Calculated properties

[DFT-HSE06] Fe2P-type dipalladium silicide, biaxially strained by +2% in the (10-10) plane, cell otherwise fixed: theoretical Eg = 0.00 eV; vs expt.: unstrained Pd2Si (P-62m): band gap = 0 eV (a metal, no gap)
[MACE-MPA-0 (machine-learned potential)] BaPtIrSi2 (I-4m2, No. 119) (remark: doubtful: it relaxed to a cell whose proportions differ from the given one's by over 8%): cell volume per atom = 21.4 Å³/atom
[MACE-MPA-0 (machine-learned potential)] LaN2 (Fm-3m, No. 225) (remark: doubtful: the cell is unstable against strain in DFT): elastic stiffness c11 = 102.7 GPa, elastic stiffness c12 = 131.9 GPa, elastic stiffness c44 = 52.84 GPa
[DFT-r2SCAN] GaAl3BN5 (Cm) (remark: doubtful): directional harmonic mean hole mass ⟨1/mh*⟩⁻¹ = 0.666 m₀
[DFT-HSE06] TiAl6 (C2/m, No. 12): elastic Debye temperature θD = 376.5 K
[rMS-RPBEl] VS2H (R3m): theoretical minimum vertical band gap = 2.186 eV
[PET-OMat-S (machine-learned potential)] Ni5Al6 (Immm): cell volume per atom = 12.8 Å³/atom
[MS2] La2Pt4InPb3 (P-4m2, No. 115): real refractive index (589 nm) = 2.224, real refractive index (193 nm) = 1.583, imaginary part of the refractive index at 193 nm = 2.100
[rVV10] C6H8I4Hg2N2 (P-1, No. 2), pressure: 4 GPa: theoretical minimum vertical band gap = 1.440 eV
[B3LYP] Ba2Li2STeF2 (P4mm): theoretical minimum vertical band gap = 4.066 eV, median energy of optical excitations = 7.633 eV
[PET-OMat-S (machine-learned potential)] Sb2GaP2As (Imm2, No. 44): cell volume per atom = 27.3 Å³/atom
[PET-OMat-S (machine-learned potential)] Mn12Si5 (R32): ΔHf = -0.30 eV atom⁻¹
[DFT-r2SCAN] Ti4Pt2In5 (P2/m, No. 10), keeping the Hf4Pt2In5 lattice: mean nearest-neighbour distance = 2.783 Å, average distance from the Ti site to its 12 nearest neighbors = 3.082 Å
[PET-OMat-S+D3(BJ) (machine-learned potential)] Cs2SCl2Br4 (I4/mmm): G_VRH = 7.00 GPa, Hill Young's modulus EH = 17.71 GPa, elastic stiffness c11 = 23.61 GPa, elastic stiffness c12 = 5.04 GPa, elastic stiffness c13 = 8.48 GPa, elastic stiffness c33 = 21.61 GPa
[DD-RSH-CAM] corundum-type diindium trioxide, shear strain of +2.25% between the [1-100] and [11-20] directions: theoretical minimum vertical band gap = 3.560 eV; vs expt.: unstrained In2O3 (cubic bixbyite, Ia-3): band gap = 2.7 eV (single crystal, photoemission)
[DFT-HSE06] Cs2KRbMg2Cd2Sb4 (Fmm2), +1.2% uniaxial strain along [100]: theoretical Eg = 0.78 eV
[DFT-HSE06] Rb5AgO2Se (P4/mmm), on the lattice of Rb5AgO2Te: mean nearest-neighbour distance = 2.674 Å, average distance from the Se site to its 12 nearest neighbors = 3.816 Å
[DFT-PBEsol] BaFeSO6 (P312, No. 149) (remark: without LO-TO splitting): highest Γ-point phonon frequency = 765 cm⁻¹
[PBE0] YNbS4 (C2/c, No. 15): theoretical minimum vertical band gap = 1.865 eV
[DFT-PBEsol] Sr2CdH6 (P-3m1): elastic stiffness c13 = 28.59 GPa, elastic stiffness c33 = 96.28 GPa, elastic stiffness c44 = 41.03 GPa, isotropic Poisson ratio (VRH) = 0.215, vL (polycrystal) = 4.701 km s⁻¹, aggregate shear-wave velocity VS = 2.832 km s⁻¹
[DFT-r2SCAN] Rh3VAs4 (Pm, No. 6): magnetic moment = 0.19 Bohr magnetons per atom
[GW (G0W0@HSE06)] HgSb2SeSCl2 (Cm): theoretical minimum vertical band gap = 2.476 eV
[DFT-HSE06] CaPt2GeSi (P4/nmm, No. 129): ΔHf = -0.95 eV atom⁻¹
[rSCAN] KHBr2 (I4/mcm, No. 140), shear strain of +4.5% between the [001] and [100] directions: me* = 0.35 m₀
[DFT-r2SCAN] HfAuAg (I4mm, No. 107): theoretical density = 14.60 g/cc, mean nearest-neighbour distance = 2.878 Å, unit-cell edge length a = 3.535 Å, lattice parameter c = 8.799 Å, average distance from the Hf site to its 10 nearest neighbors = 2.910 Å
[DFT-r2SCAN] CoPt2Ni3 (Pmmm, No. 47), pressure: 4 GPa: power reflection coefficient at 589 nm = 68.42 %, real refractive index (589 nm) = 2.572, imaginary part of the refractive index at 589 nm = 4.452, real refractive index (193 nm) = 1.267, imaginary part of the refractive index at 193 nm = 1.632
[vdW-DF-cx] Pb2CdSSe2 (I4mm, No. 107): density of electronic states g(E) within roughly 0.2 eV on either side of the Fermi level = 0.061 states/eV per atom
[rev-vdW-DF2] lutetium sesquiselenide (Lu2Se3) (R-3m, No. 166): theoretical Eg = 1.55 eV
[DFT-r2SCAN] TaTi3Al8 (Cm, No. 8): average distance from the Ta site to its 12 nearest neighbors = 2.830 Å
[DFT-PBEsol] Ag2MgSiSeTe3 (Cm, No. 8) (remark: without LO-TO splitting): highest Γ-point phonon frequency = 367 cm⁻¹
[DFT-r2SCAN] K2BaCd2S4 (C2/m): me* = 0.32 m₀
[DFT-PBEsol] CsErCdSe3 (Cmcm): largest local spin magnetic moment μ_spin = 2.695 μB